Calculated properties

r2SCAN+rVV10 run on HgBe3F6 (R3m) finished: magnetic moment per atom = 0.00 μB per atom
r²SCAN run on SmAcBe2O5 (Cc) (remark: 4f levels left out) finished: calculated band gap = 4.96 eV
r²SCAN run on Zn4Ga2As3I5(010) surface (Pmm2) finished: E_surf = 0.15 J m⁻²
SCAN run on ScAgSn (F-43m) finished: mean atomic volume = 22.2 Å3/atom; vs measured: ScAgSn (P-62m): volume 20.94 Å³/atom (293 K, diffraction)
HSE06 run on ScAlO3 (Pnma) finished: calculated direct gap E_g^dir = 6.33 eV
G0W0@r2SCAN run on In2GeAs (P-4m2) finished: G0W0 quasiparticle lifetime of electrons 2 eV above the Fermi level = 17.3 fs, G0W0 electron inelastic scattering length at 2 eV = 11.0 nm, G0W0 electron inelastic scattering length at 5 eV = 1.8 nm, quasihole lifetime at 2 eV from one-shot GW = 3.1 fs, hole λ_inel (2 eV, G₀W₀) = 1.6 nm
HSEsol run on AgHg3Cl3 (P4/mmm) finished: calculated band gap = 0.48 eV
r2SCAN+U run on CoRh2O4 (P21/m) finished: formation energy from the elements = -0.93 eV per atom
PBEsol run on FeCoNi4 (C2/m) finished: lowest principal resistivity ρ_min at room temperature (phonon scattering only) = 2.02 micro-ohm cm, mean spin polarisation of the phonon-limited current = 90 %, absolute value of the average spin polarisation of the phonon-limited current = 90 %, maximum current spin polarization in any direction (electron–phonon scattering only) = 94 %
PBEsol, with the gap widened to HSE06's run on MgSb (Pbca), carriers: electrons finished: optical dielectric constant ε_∞ with the gap opened to match HSE06 = 13.5, total (electronic + ionic) dielectric constant with the gap shifted to that of HSE06 = 20.8
AMSET without the carriers' screening of phonons (r2SCAN's bands fitted to HSE06's, with spin-orbit coupling) run on SrPt2As2 (P21/c), temperature: 600, bands: hse06, carriers: electrons, doping: 19 finished: AMSET thermopower at n = 10¹⁹ cm⁻³ and T = 600 K = -379 μV/K, AMSET-calculated power factor (PF) at 600 K, maximised over electron concentration = 32.1 μW/(cm K²), peak n-type thermoelectric power factor S²σ at 600 K along the most favorable axis, from AMSET = 34.4 μW/(cm K²), n-type power factor anisotropy at 600 K (AMSET, best-axis peak over worst-axis value at the same doping) = 1.2, maximum n-type thermoelectric figure of merit at 600 K for an assumed κ_L = 1.08
r2SCAN+rVV10 run on KSrP(001) surface (P4/nmm) finished: E_vac − E_VBM = 2.40 eV
r2SCAN+rVV10 run on CdIn (R-3m), (01-12) surface finished: E_surf = 0.56 J m⁻²
Boltzmann equation in r2SCAN+rVV10 run on AuInO2 (R-3m), temperature: 300 finished: average lattice thermal conductivity at room temperature (r2SCAN+rVV10) = 25.8 W/mK, κ_lat along the lowest-conductivity axis (T = 300 K, BTE, r²SCAN) = 21.01 W/mK, highest-to-lowest directional ratio of lattice thermal conductivity κ_l at room temperature obtained by solving the BTE with r2SCAN force constants = 1.69, mean phonon Γ/ω at room temperature (r2SCAN BTE) = 1.05 %, off-diagonal share of the lattice thermal conductivity at room temperature from r2SCAN Boltzmann transport = 0.32 %
r2SCAN+U run on NaCr2RhO8 (C2/m) finished: calculated direct gap E_g^dir = 1.21 eV, bandgap calculated with spin–orbit coupling (SOC) = 0.94 eV
r2SCAN+U run on Ni5MnTi2O12 (R3) finished: calculated density = 5.44 g/cm³, formation energy ΔE_cp relative to the most competing phases = 23 meV atom⁻¹